Computed values

r2SCAN meta-GGA predicts that a neutral aluminum monovacancy (VAl) in rhombohedral InAlSb₂ (R3m) (28 atoms per supercell) (remark: doubtful: the moment doesn't fit the electron count, so bands are partly filled on this k-mesh) has a total magnetization of the cell of 1.495 μ_B and a max. atomic spin moment ms of 0.111 μ_B.
r2SCAN meta-GGA gives a gallium-on-aluminum substitution (GaAl) in orthorhombic MgAlB₄ (Immm) (1 out of 4) an energy of substitution of 1.53 eV.
PBE0@PBE gives orthorhombic WMoO₆ (Amm2) a calculated band gap of 2.41 eV.
HSE06@PBE predicts that a two-dimensional crystal of orthorhombic tin(II) selenide (Pnma) (1L) has a calculated direct band gap of 1.454 eV. Experiment gives bulk SnSe (orthorhombic layered, Pnma) a smallest direct gap of 1.06 eV (single crystal, 300 K, spectroscopic ellipsometry).
r2SCAN meta-GGA predicts that a (001) slab of orthorhombic elemental tin (Sn) (Cmce) (9.7 Å thick film) has a WF of 4.10 eV. When Sn (I41/amd) is measured, the work function is 4.37 eV.
DFT (PBEsol) gives orthorhombic SnPbGeSiO₈ (Pmmm) a mean nearest-neighbour (NN) distance of lead for a coordination number of 6 of 2.101 angstrom.
DFT (PBEsol) predicts that a (010) slab of monoclinic hafnium zirconate (HfZrO₄) (P2₁/c) (4.8 Å thick film) has a calculated band gap of 4.34 eV.
PBE+D3 predicts that a neutral oxygen monovacancy (VO) (site 3 of 4) in orthorhombic Sn₂GeSiO₈ (Cmm2) (relative to the pure elements, supercell of 24 atoms) (remark: doubtful: it includes the strain energy of another functional's geometry) has a formation enthalpy of 3.63 eV.
DFT (PBE) gives an oxygen-on-nitrogen substitution (ON) in rhombohedral Ti₂CN (R3̄m) (25% O-doped) a length of lattice vector a of 3.033 angstrom, a c-axis length of 14.96 angstrom, a ⟨d⟩ from the doped site to its 6 NNs of 2.203 angstrom and a change in cell volume per atom of 0.504 %.
DFT (PBE) predicts that the (100) surface of LaCu2Si2 (I4/mmm) (4.2 Å film) has a WF of 3.71 eV.
rev-vdW-DF2 predicts that a two-dimensional crystal of trigonal NbBiCl (P3m1) (1L) has a density of electronic states g(E) within roughly 0.2 eV on either side of the Fermi level of 0.563 states/eV per atom.
DFT (PBE) gives a (110)-oriented slab of indium monoarsenide (InAs) (≈11 Å thick, As → Sb substitution at the outermost As sites) an E_vac − E_VBM of 4.45 eV.
r2SCAN meta-GGA predicts that Mg4AsBr4Cl (P-6) has a conduction-band effective mass of 0.28 mₑ.
DFT (PBE) predicts that Ta (Im-3m) has a density of electronic states g(E) within roughly 0.4 eV on either side of the Fermi level of 1.319 states/eV per atom, a polycrystalline shear modulus in the Voigt-Reuss-Hill approximation of 68.05 GPa, a Young's modulus E in the Hill approximation of 183.0 GPa, an elastic constant C11 of 270.5 GPa, an elastic constant C12 of 158.6 GPa and an elastic constant C44 of 77.58 GPa. When it is measured, the shear modulus is 68.6 GPa (bcc), the Young's modulus is 185 GPa (bcc), the C11 is 267 GPa (single crystal, 300 K), the C12 is 161 GPa (bcc) and the C44 is 82 GPa (bcc, 300 K, adiabatic).
HSE06 hybrid DFT gives the (11-20) surface of AgCuCl2 (P3m1) (3.9 Å film) an E_vac − E_VBM of 6.24 eV.
HSE06@PBE predicts that a neutral Te vacancy (site 1 of 3) in WMoSeTe3 (P3m1) (24-atom cell) (remark: doubtful: the step to a band edge, which was taken from another method's bands, may not hold here) has a calculated width of the largest electronic gap close to EF of 0.636 eV and a calculated electronic gap between occupied and empty levels of 0.636 eV.
DFT (PBE) predicts that triclinic AuGaGeTe₃Se (P1) has a density of 6.230 g/cm^3, a mean NN distance of 2.579 angstrom, a length of lattice vector a of 6.025 angstrom, a b of 6.085 angstrom, a c-axis length of 7.152 angstrom and a mean nearest-neighbour (NN) distance of selenium for a coordination number of 3 of 2.545 angstrom.
DFT (PBEsol) predicts that a (010)-oriented slab of WMoSi₄ (thickness ≈ 8 Å, indexed as {001} in the underlying tetragonal cell, Ge substituted for the outermost Si) has a WF of 4.46 eV.
DFT (PBEsol) gives monoclinic Ru₃CoNi₄ (P2/m) a length of lattice vector a of 4.428 angstrom, a b of 2.526 angstrom and a c-axis length of 8.415 angstrom.
PW91 predicts that MgCd (Amm2) (remark: doubtful: it includes the strain energy of another functional's geometry) has a ΔH_mix from the P63/mmc end members Cd and Mg of -93.18 meV per atom.
DFT (PBEsol) gives a (110) slab of tetragonal PdNiSi₂ (P4mm) (9.1 Å thick film) a mean NN distance of 2.348 angstrom, a slab thickness between the outermost nuclei of 6.918 angstrom and a shortest interatomic distance of 2.276 angstrom.
RPBE predicts that a (112̄0) slab of trigonal InGaNAs (P3m1) (7.2 Å thick film) has an E_vac − E_CBM of 4.22 eV.
HSE06 hybrid DFT gives a (110) slab of orthorhombic LiBiI₄ (Imma) (9.4 Å thick film) an E_vac − E_VBM of 6.94 eV.
PET-OMat-S (machine-learned potential) predicts that SnGe2Si21 (Cm) has a formation enthalpy of 0.04 eV/atom.